| Compound | Space group | System | Functional | Remark | Result | lab value |
|---|---|---|---|---|---|---|
| Ga4Al2N3P3 | R3 | - | SCAN | - | calculated HOMO-LUMO gap 0.000 eV | - |
| In3GaTe3Se | - | two-dimensional crystal | vdW-DF-cx | doubtful | electron affinity 4.57 eV | - |
| MgTe (magnesium telluride) | Pmmn | (010) surface plane, 21.0 Å slab | LAK | doubtful: it includes the strain energy of another functional's geometry | surface energy γ 0.28 J/m2 | - |
| Cu3AsTe4 | I-42m | Bi-on-As substitution, 1 out of 4 | r2SCAN+SOC | - | density of states N(E) averaged over approximately EF ± 0.4 eV 0.403 states/eV per atom | - |
| Mg2VO4 | Fd-3m | Pb-on-vanadium substitution, 1 out of 4 | GGA-PBEsol | - | density of states N(E) averaged over approximately EF ± 0.4 eV 0.315 states/eV per atom; spin polarisation near the Fermi level 63.34 %; net magnetic moment of the simulation cell (spin only) 1.867 μ_B; largest single-site spin moment (m_max) 0.712 μ_B | - |
| MgTiPtPd | F-43m | neutral Pt-on-Pd antisite defect, cell size N_atoms = 32 | HSE06 hybrid DFT | - | density of states N(E) averaged over approximately EF ± 0.4 eV 0.545 states/eV per atom | - |
| TaMnGa2 | P4/mmm | neutral Ga-on-Ta antisite defect, cell size N_atoms = 32 | GGA-PBEsol | doubtful | net magnetic moment of the simulation cell (spin only) 21.08 μ_B | - |
| CoRhF6 | R-3 | - | CHGNet 0.3.0 (machine-learned potential) | - | elastic modulus C44 22.76 GPa; Voigt-Reuss-Hill Poisson ratio ν_VRH 0.202; longitudinal acoustic velocity (polycrystalline average) 3.160 km/s; transverse acoustic velocity vT in polycrystalline form 1.932 km/s; Debye temperature derived from elastic moduli 271.0 K | - |
| ZrTi3Co2Ge2 | Pm | - | r2SCAN meta-GGA | - | density of states N(E) averaged over approximately EF ± 0.4 eV 0.738 states/eV per atom | - |
| InGa2AlSe4 | P3m1 | Pb-on-Al substitution (next to 1 In and 3 Se), 1 out of 6 | DFT-LDA | doubtful: it includes the strain energy of another functional's geometry | substitution energy E_sub 1.69 eV | - |
| Sr2GeSe4 | Ama2 | - | HISS | - | calculated largest energy gap near the Fermi level 3.220 eV; calculated HOMO-LUMO gap 3.220 eV | band gap = 2.0 eV (optical) |
| Ca2NF | Fd-3m | (001) surface, 12.3 Å film | r2SCAN+D3(BJ) | - | IP 2.95 eV | - |
| Ga2Al3As3Sb2 | Imm2 | (100) surface plane, 6.2 Å slab | GGA-PBEsol | doubtful | vacuum work function 4.83 eV | - |
| Cu3TaNbO8 | P1 | - | r2SCAN meta-GGA | not the ground state | bulk modulus B 122 GPa | - |
| BaRa3Te4 | Pm-3m | - | PET-MAD-S 1.6 (machine-learned potential) | - | transverse acoustic velocity vT in polycrystalline form 1.509 km/s; Debye temperature derived from elastic moduli 138.5 K | - |
| BiF2Cl | Cmcm | (001) surface plane, 14.3 Å slab | HSEsol | - | electron affinity 4.49 eV | - |
| CaHg2 | P6/mmm | (11-20) surface plane, 12.2 Å slab | r2SCAN meta-GGA | - | average distance from each atom to its closest neighbor 3.012 Å; geometric slab thickness excluding atomic radii 10.28 Å; min. internuclear distance 2.853 Å | - |
| Sr3Ti2RhO9 | P-3m1 | vanadium-on-Ti substitution, 1 out of 6 | HSE06 hybrid DFT | - | net magnetic moment of the simulation cell (spin only) 2 μ_B; largest single-site spin moment (m_max) 0.432 μ_B | - |
| Sc2SbS | R-3m | O substituting for S, 1 in 7 | GGA-PBEsol | - | substitution energy E_sub -0.62 eV | - |
| Y5Fe2 | C2/c | - | MACE-MPA-0 (machine-learned potential) | - | bulk modulus B 50 GPa | - |
| Hf2Rh2Au | P4/mbm | (101) surface plane, 10.3 Å slab | optB88-vdW | - | vacuum work function 3.65 eV | - |
| ordered Ga0.4Al0.6N | Imm2 | Cd-on-Ga substitution, 1 out of 10 | DD-RSH-CAM | - | calculated largest energy gap near the Fermi level 2.853 eV; calculated HOMO-LUMO gap 1.484 eV; net magnetic moment of the simulation cell (spin only) 1 μ_B; largest single-site spin moment (m_max) 0.398 μ_B | Ga0.4Al0.6N (alloy, P63mc): band gap = 5.0 eV (film, 10 K, band-edge photoluminescence peak) |
| MgZn2O3 | Amm2 | neutral vacancy on the Mg sublattice (site 2 of 2), cell size N_atoms = 24 | MS-PBEl | - | net magnetic moment of the simulation cell (spin only) 1.999 μ_B; largest single-site spin moment (m_max) 0.387 μ_B | - |
| Ge2As2Te5 | P-3m1 | Be substituting for As, 1 in 8 | r2SCAN+rVV10 | - | substitution energy E_sub -0.26 eV | - |